Calculated properties

Crystal; Space group; System; Method; Remark; Result; experiment
ZnAuF3; P21/c, #14; -; DFT (r2SCAN); -; cell volume per atom 13.1 A^3/atom; -
WO2I2; I4/m, #87; (130)-oriented surface; r²SCAN+D4; -; specific surface energy 0.07 J/m²; -
Ca3TiRh4Sn12; P42/mcm, #132; -; DFT (r2SCAN); -; "mass density 7.20 g/cm3; E_hull (compound itself excluded from the hull) 53 meV/atom; cohesive energy E_c 4.08 eV per atom; DOS at E_F 0.33 per eV per atom"; -
ZnAl2Se4; Fd-3m, #227; -; DFT (r2SCAN); -; "mass density 4.87 g/cm3; E_hull (compound itself excluded from the hull) 42 meV/atom; cohesive energy E_c 3.63 eV per atom"; density = 4.84 g/cm³ (spinel, high-pressure phase, made at 4.5 GPa and 400 C, X-ray density)
BiCuP2Se6; R-3, #148; (0001)-oriented surface; r²SCAN+rVV10; -; specific surface energy 0.14 J/m²; -
IrSF; P61, #169; -; PET-MAD, harmonic, on a structure that the potential relaxed and DFT didn't; -; "lowest Γ-point optical phonon frequency from a machine-learned potential (negative if imaginary) 63 cm^-1; highest zone-centre mode wavenumber from an ML force field neglecting LO/TO splitting 489 cm^-1; minimum phonon frequency over cell-doubling q-points with a machine-learned interatomic potential (negative values denote imaginary frequencies) 26 cm^-1; wavenumber of the largest imaginary mode from a machine-learned force field (written as negative, 0 if absent) 0 cm^-1; highest phonon frequency from a machine-learned interatomic potential 495 cm^-1; average vibrational frequency calculated with a machine-learned force field 285 cm^-1"; -
argutite (GeO2); -; -; hybrid DFT (HSE06); -; "Young's modulus calculated with HSE06 377 GPa; shear modulus (HSE06) 151 GPa; bulk modulus B 253 GPa"; Young's modulus = 378 GPa (tetragonal), shear modulus = 150.9 GPa (rutile, 293 K, Hill average of single-crystal elastic constants, ultrasonic pulse), bulk modulus = 257.6 GPa (rutile structure, 298 K, adiabatic)
Be3P2; Ia-3, #206; -; DFT (r2SCAN); -; cell volume per atom 13.2 A^3/atom; -
MoS; C2/m; -; r²SCAN+rVV10; -; net magnetization 0.00 μB/atom; -
MgGeAs2; I-42d, #122; -; r²SCAN+rVV10; -; net magnetization 0.00 μB/atom; -
Ba2Fe2O5; Ama2, #40; -; hybrid DFT (HSE06); -; "site magnetic moment (max.) 3.76 Bohr magnetons; μ_0M_s 0.00 T; ferromagnetic stabilization energy relative to the lowest competing magnetic order -185 meV per magnetic atom"; BaFeO2.5 (monoclinic vacancy-ordered perovskite, P21/c): ordered moment = 4.2 μB (for Fe, 300 K, neutron powder diffraction)
Cu5O4; C2/m, #12; -; r²SCAN+U; -; "shear modulus μ 46 GPa; modulus of elasticity 123 GPa"; -
Mn4IrTe5; P63/mmc, #194; double counting: following, bands: r2scan, kelvin: 600; r²SCAN+DMFT at 600 K; -; magnetic-ion character at the poorer band edge in DMFT, set to 0 if gapless or if a wide band determines the gap 0.00 %; -
YFe; Cmcm, #63; -; DFT (r2SCAN); -; cell volume per atom 22.1 A^3/atom; -
ScSbS3; R-3, #148; -; r²SCAN+rVV10; -; "mass density 3.75 g/cm3; cohesive energy E_c 4.42 eV per atom"; -
Cu3(PO4)2; P21/c, #14; -; DFT (r2SCAN); the magnetic order is undecided; "site magnetic moment (max.) 0.70 Bohr magnetons; μ_0M_s 0.00 T; ferromagnetic stabilization energy relative to the lowest competing magnetic order -8 meV per magnetic atom"; Cu3(PO4)2 (P-1): ordered moment = 0.68 μB (for Cu)
WB6; R-3, #148; -; the learned potential PET-MAD, at its own relaxed structure and not DFT's; -; "MLIP-relaxed volume 8.55 A^3/atom; formation energy ΔE_f with structures relaxed and evaluated by a machine-learned interatomic potential -0.067 eV per atom; ΔE_MLIP vs. competing phases (all phases MLIP-relaxed) 122 meV/atom"; -
PrZn3; Pnma, #62; -; DFT (r2SCAN); 4f moments left out; net magnetization 0.00 μB/atom; -
beta-Mg3As2; -; -; r²SCAN+rVV10; -; formation energy from the elements -0.76 eV per atom; Mg3As2 (phase not stated): formation enthalpy = -371.5 kJ/mol (298 K)
famatinite Cu3SbS4; I-42m; -; DFT (r2SCAN); -; "shear modulus μ 30 GPa; modulus of elasticity 80 GPa"; -
VSiO3; R-3, #148; (01-12)-oriented surface; DFT (r2SCAN); -; specific surface energy 1.48 J/m²; -
LiMnF3; R3c, #161; -; r²SCAN+U; -; computed E_gap 4.50 eV; -
CaZrSi; P4/nmm; -; DFT (r2SCAN); -; cell volume per atom 24.5 A^3/atom; -
RbAgFeF6; Imma; -; r²SCAN+U; -; net magnetization 0.00 μB/atom; -
ZrPS4Cl; P-1, #2; -; the RPA on formation and cohesion (on r²SCAN's orbitals); from hcp Zr; ACFDT-RPA formation energy -1.01 eV per atom; -
LaSnTaO6; P21/c, #14; -; r²SCAN+rVV10; -; net magnetization 0.00 μB/atom; -
TiTaN3; R-3; -; the learned potential PET-MAD, at its own relaxed structure and not DFT's; -; "MLIP-relaxed volume 10.94 A^3/atom; formation energy ΔE_f with structures relaxed and evaluated by a machine-learned interatomic potential -1.405 eV per atom; ΔE_MLIP vs. competing phases (all phases MLIP-relaxed) 72 meV/atom"; -
ZrTaV2Se6; P-3c1, #165; -; r²SCAN+rVV10; -; formation energy from the elements -1.16 eV per atom; -
PdSnGe; Pmn21, #31; -; DFT (r2SCAN); -; cell volume per atom 20.2 A^3/atom; -
Ag2InSbO6; P1, #1; -; r²SCAN+rVV10; -; computed E_gap 0.41 eV; -
MgNiZrO4; P4122, #91; -; r²SCAN+U; -; net magnetization 0.00 μB/atom; -
GdCrO4; I41/amd; couplings: orders-hse06, transition: Curie, tesla: 5; classical Monte Carlo in a field (on HSE06's couplings and r²SCAN+U's moments); -; "maximum magnetocaloric entropy change per unit mass at 5 T 40.0 J/(kg K); peak volumetric MCE entropy change (ΔB = 5 T) 222 mJ/(cm³ K)"; -